DFT results

Compound & Space group & System & observed & Method & Remark & Result \\
\hline
MnSe & I-4m2 & - & MnSe (NaCl type, Fm-3m): band gap = 2.5 eV & DSH & - & calculated widest gap near the Fermi level 3.543 eV; calculated gap between filled and empty levels 3.543 eV; largest spin moment on one atom 4.629 μB \\
FrCuCl3 & C2/c & - & - & HSE06 hybrid DFT & doubtful & calculated widest gap near the Fermi level 2.824 eV \\
HfTi3O8 & Cm & neutral Ti vacancy (site 2 of 3), 36-atom cell & - & HSE06 hybrid DFT & - & calculated widest gap near the Fermi level 1.976 eV; calculated gap between filled and empty levels 1.976 eV; net spin moment of the cell 4 μB; largest spin moment on one atom 0.795 μB \\
wurtzite CdTe & P6_3mc & - & CdTe (P63mc): band gap = 1.47 eV (film, UV-Vis absorption) & HSE06 hybrid DFT & - & calculated widest gap near the Fermi level 1.616 eV; calculated gap between filled and empty levels 1.616 eV \\
K3B6O10Cl & R3m & Ba_{K}, 1 in 9 & - & B3LYP & - & calculated widest gap near the Fermi level 4.810 eV; calculated gap between filled and empty levels 2.185 eV; net spin moment of the cell 1 μB; largest spin moment on one atom 0.119 μB \\
RbHS & R3m & Cs_{Rb}, 1 in 12 & - & rev-vdW-DF2 & - & calculated widest gap near the Fermi level 2.881 eV; calculated gap between filled and empty levels 2.881 eV \\
ordered Mg0.375Zn0.625O & Fmm2 & Au_{Mg} (site 2 of 2), 1 in 6 & - & HSE12 & - & calculated widest gap near the Fermi level 2.055 eV; calculated gap between filled and empty levels 2.055 eV; net spin moment of the cell 1 μB; largest spin moment on one atom 0.524 μB \\
YSc6N7 & Immm & - & - & HISS & - & calculated widest gap near the Fermi level 1.460 eV; calculated gap between filled and empty levels 1.460 eV \\
rhombohedral perovskite BiAlO3 & - & P_{Al}, 12.5% P & - & vdW-DF-cx & doubtful & calculated widest gap near the Fermi level 1.540 eV \\
InAl3B2P6 & P1 & - & - & HSE06 hybrid DFT & - & calculated widest gap near the Fermi level 1.235 eV; calculated gap between filled and empty levels 1.235 eV \\
Sc2S3 & R-3 & Zr_{Sc} (site 1 of 3), 1 in 12 & undoped Sc2S3 (Fddd): band gap = 2.8 eV & r2SCAN meta-GGA & - & calculated widest gap near the Fermi level 1.257 eV; calculated gap between filled and empty levels 0.108 eV \\
zinc-blende CdS & F-43m & - & band gap = 2.4 eV (sphalerite) & DD-RSH-CAM & - & calculated widest gap near the Fermi level 2.437 eV; calculated gap between filled and empty levels 2.437 eV \\